Calculated properties

formula & space group & system & method & result & expt. \\
\hline
Ga1 Ta1 V1 & Cmcm, no. 63 & - & r²SCAN & Nd(EF) for Ta 0.738 per eV per Ta atom & - \\
O6 Sn1 Ti2 & P-31m, no. 162 & - & r2SCAN+U+rVV10 & average volume per atom 10.7 Å³ per atom & - \\
RuSn & P213 & (110) surface & r²SCAN & work function 4.78 eV & - \\
O4 Sn1 V1 & Cmmm, no. 65 & - & r²SCAN & ΔEf -2.22 eV atom⁻¹ & - \\
NaSrP & F-43m & - & r²SCAN & bulk elastic modulus 35 GPa & - \\
Se5 Te1 & C2, no. 5 & - & r2SCAN+rVV10 & magnetic moment 0.00 μB per atom & - \\
O4 Y2 & C2/m, no. 12 & - & evGW0 from r2SCAN & lowest direct quasiparticle bandgap at the evGW₀ level 7.00 eV & - \\
Cs2 Li2 O4 Si1 (001) & P-1, no. 2 & - & r²SCAN & E_surf 0.30 J/m2 & - \\
Ge1 Pt1 Te1 & P213, no. 198 & - & HSE06 & calculated Eg (direct) 0.87 eV & - \\
HfTi2C3 & P-3m1 & - & r²SCAN & average volume per atom 10.9 Å³ per atom & - \\
Cr5Si & Cmmm & - & r²SCAN & density ρ 6.50 g/cm³; E_compound − E_competing phases 44 meV atom⁻¹; E_coh 3.75 eV atom⁻¹; total DOS at the Fermi energy 0.78 per eV per atom & - \\
BiNbO4 & Pnna & - & HSE06 & calculated Eg (direct) 4.47 eV & BiNbO4 (P-1): band gap 3.36 eV (powder, diffuse reflectance) \\
Ba1 Bi1 K1 O4 & P4/nmm, no. 129 & - & HSE06 & calculated Eg (direct) 2.66 eV & - \\
Al1 Te3 Y1 & Cmc21, no. 36 & - & r2SCAN+rVV10 & average volume per atom 34.3 Å³ per atom & - \\
N2 Pr1 Ti1 & Pmmn, no. 59 & - & r²SCAN & density ρ 6.57 g/cm³; E_compound − E_competing phases 46 meV atom⁻¹; total DOS at the Fermi energy 0.37 per eV per atom & - \\
Se1 Si2 & Cmcm, no. 63 & - & TASK & calculated min. direct gap minus Eg (TASK mGGA) 0.00 eV & - \\
Ge3 Ta5 & I4/mcm, no. 140 & - & the RPA on formation and cohesion (on r2SCAN's orbitals) & ACFDT-RPA formation energy -0.41 eV atom⁻¹; RPA cohesive energy 6.91 eV atom⁻¹ & - \\
Ga1 O9 V3 & Cc, no. 9 & - & r2SCAN+U+rVV10 & calculated Eg (direct) 2.91 eV & - \\
Al2 Nb1 Ti3 & P-3m1, no. 164 & - & r²SCAN & average volume per atom 16.6 Å³ per atom & - \\
Ba2MgH6 & P-3m1 & (01-12) surface & r2SCAN+rVV10 & E_surf 0.61 J/m2 & - \\
Cd1 Cr1 O5 P1 & C2/c, no. 15 & - & HSE06 & calculated VBM–CBM gap 3.56 eV & - \\
Sb1 Te1 & P-3m1, no. 164 & - & r2SCAN+rVV10 & ΔEf -0.11 eV atom⁻¹ & - \\
Hf1 O4 W1 (110) & P2/c, no. 13 & - & r²SCAN & ionisation energy 5.13 eV & - \\
Nd1 Ni1 Sn1 (101) & Pnma, no. 62 & spin-restricted & r²SCAN & E_surf 0.93 J/m2 & - \\
Be1 Hg2 Te3 & Imm2, no. 44 & - & r²SCAN & ΔEf -0.26 eV atom⁻¹ & - \\
P2 Pt1 Si3 & P1, no. 1 & - & r²SCAN & ΔEf -0.46 eV atom⁻¹ & - \\
Ag1 Cd1 Na1 Se2 & P3m1, no. 156 & - & r²SCAN & average volume per atom 24.2 Å³ per atom & - \\
rosiaite (lead metaantimonate) & - & - & r²SCAN & ΔEf -1.55 eV atom⁻¹ & - \\
BiNb2O6 & C2/m & - & r²SCAN & shear modulus 52 GPa; Young's modulus 136 GPa & - \\
Al1 Au2 Ca2 & C2/c, no. 15 & - & r²SCAN & ΔEf -0.74 eV atom⁻¹ & - \\
Bi8 Te3 & R-3m, no. 166 & - & rev-vdW-DF2 & average volume per atom 35.3 Å³ per atom & - \\
Cd1 Li1 Na1 O2 & P3m1, no. 156 & - & r²SCAN & shear modulus 38 GPa; Young's modulus 97 GPa & - \\